We ran CHGNet 0.3.0 (machine-learned potential) on MnS (space group P6_3/mmc) (remark: not the ground state) and found that its V/N is 17 Å³/atom. Experiment gives MnS (F-43m) a volume of 21.95 Å³/atom (diffraction). When Sc3GaO6 (space group R3) is calculated with DFT (LDA), the V/N is 11 Å³/atom.